Computed values

compound, space group, system, experimental value, method, remark, result
ZnTiF6, "R-3, No. 148", -, -, DD-r2SCANH with spin-orbit coupling, -, calculated band gap 9.48 eV
ScTaGe, I4/mmm, -, -, r2SCAN+rVV10, the magnetic order is undecided, largest atomic moment 0.18 μB; magnetisation 0.00 T; size of the spin polarisation at Fermi level 0.00 %; lead of parallel spins over the best other order -4 meV per magnetic atom
TiTa8, "I4/mmm, No. 139", face: (0 0 1), -, "a learned potential, on slabs that it relaxed and DFT didn't", -, "mean surface energy of the equilibrium shape, from slabs that a learned potential relaxed and DFT didn't 2.76 J/m²; share of the equilibrium shape on its main form of face, from slabs that a learned potential relaxed and DFT didn't 36 %; flatness of the equilibrium shape, from slabs that a learned potential relaxed and DFT didn't 1; elongation of the equilibrium shape, from slabs that a learned potential relaxed and DFT didn't 1.02; sphericity of the equilibrium shape, from slabs that a learned potential relaxed and DFT didn't 0.96; share of the equilibrium shape on {001}, from slabs that a learned potential relaxed and DFT didn't 3.2 %"
Nb2Te2S, "P21/m, No. 11", -, -, r2SCAN+rVV10, -, mean surface energy of the equilibrium shape 0.33 J/m²; share of the equilibrium shape on its main form of face 68 %; flatness of the equilibrium shape 4.75; elongation of the equilibrium shape 1; sphericity of the equilibrium shape 0.63; formation energy of a 5 nm particle -0.627 eV per atom
YRuO3, Pnma, -, -, r2SCANh, -, formation energy -2.49 eV per atom
Tl4V2O7, P-3m1, -, Tl4V2O7 (phase not stated): density 8.21 g/cm³ (292 K), r2SCAN, -, density 7.21 g/cm³; energy above competing phases -18 meV/atom; cohesive energy 4.76 eV/atom
Sr23Ca8AgO32, "P4/mmm, No. 123", -, -, r2SCAN, -, formation energy -2.90 eV per atom
Cu23NiO24, P-1, -, -, r2SCAN+U, -, volume 10.8 Å³ per atom
W4B3, "C2/m, No. 12", -, -, r2SCAN, -, density 15.85 g/cm³; energy above competing phases 107 meV/atom; cohesive energy 7.43 eV/atom; states at Fermi level 0.45 per eV per atom
CaWO4, I41/a, -, -, "an estimate of Ce³⁺'s light (PBEsol ΔSCF and a learned potential's force constants, scaled to measurement)", -, estimated energy of Ce³⁺'s 5d-4f emission 2.93 eV
BaLa2Sc2O7, "I4/mmm, No. 139", (001) slab, -, r2SCAN, -, surface energy 0.99 J/m²
AgPbCuTe3, "P21/m, No. 11", (001) slab, -, the study of adsorption in HSE06 (starting from r2SCAN+rVV10's structures), -, adsorption energy of CO by HSE06 -0.07 eV
ThRh3Zn2, "P-3m1, No. 164", -, -, r2SCAN, -, density 11.40 g/cm³; energy above competing phases 39 meV/atom; cohesive energy 4.86 eV/atom; states at Fermi level 0.23 per eV per atom
TaNb6Sb, Pm-3, -, -, PBEsol, -, shear modulus 88 GPa; Young's modulus 228 GPa
Lu3Cu3Ga8, "Immm, No. 71", (012) slab, -, r2SCAN, -, work function 3.94 eV
Cs2Ga3(As3O10)(AsO4)2, "C2/c, No. 15", -, -, r2SCAN+rVV10, -, formation energy -1.72 eV per atom
anti-PbCl2-type Cs2Se, -, -, "Cs2Se (phase not stated): density 4.39 g/cm³ (pycnometric), cohesive energy 2.85 eV per atom (heats of formation)", r2SCAN+rVV10, -, density 4.46 g/cm³; energy above competing phases -177 meV/atom; cohesive energy 2.74 eV/atom
Mg2InN, "P63/mmc, No. 194", -, -, r2SCAN, -, volume 16.9 Å³ per atom
MnFe4In, P-1, -, -, r2SCAN, -, largest atomic moment 3.60 μB; magnetisation 2.04 T; size of the spin polarisation at Fermi level 32 %; lead of parallel spins over the best other order 75 meV per magnetic atom
Si2(CN2)N2, "Aea2, No. 41", -, -, "a search for hops corrected in HSE06 (with a learned potential, which alone relaxed some or all structures)", -, "migration barrier for interstitial Cu along the easiest path, by HSE06 0.335 eV"
Ta5Sb4, "I4/m, No. 87", -, -, r2SCAN, -, bulk modulus 111 GPa
Ba3Y2O6, "Cmce, No. 64", -, -, r2SCAN+rVV10, -, calculated band gap 3.00 eV
V6NiGe, "Pm-3, No. 200", -, -, r2SCAN, -, formation energy -0.24 eV per atom
Cu16Zn8CoSn7Se24S8, "P1, No. 1", -, -, r2SCAN, -, density 5.41 g/cm³; energy above competing phases 27 meV/atom; cohesive energy 3.39 eV/atom; states at Fermi level 0.20 per eV per atom
SrAu11Ga, "C2/m, No. 12", -, -, r2SCAN, -, formation energy -0.25 eV per atom
Ti4ON3, "Pm-3m, No. 221", -, -, r2SCAN, -, shear modulus 177 GPa; Young's modulus 440 GPa
Tl2Cu2SnTe4, "Fmm2, No. 42", -, -, "HSE06 with spin-orbit coupling where it matters, at 300 K", -, density-of-states mass of the holes in HSE06 1.04 mₑ
Cs2AgBiBr6, Fm-3m, -, -, optB86b-vdW, -, volume 35.8 Å³ per atom
LaNi2Ge2, I4/mmm, -, -, r2SCAN, -, density 7.69 g/cm³; energy above competing phases -26 meV/atom; cohesive energy 4.90 eV/atom; states at Fermi level 0.80 per eV per atom
TiSi2-type TiGe2, -, (111) slab, -, LDA, -, surface energy 1.57 J/m²
Ag8Cd3HfGe4Te12Se4, "Cm, No. 8", -, -, r2SCAN+rVV10, -, formation energy -0.20 eV per atom
TmCrO3, Pnma, -, -, r2SCAN+U+rVV10, 4f moments left out, net magnetic moment 0.00 μB per atom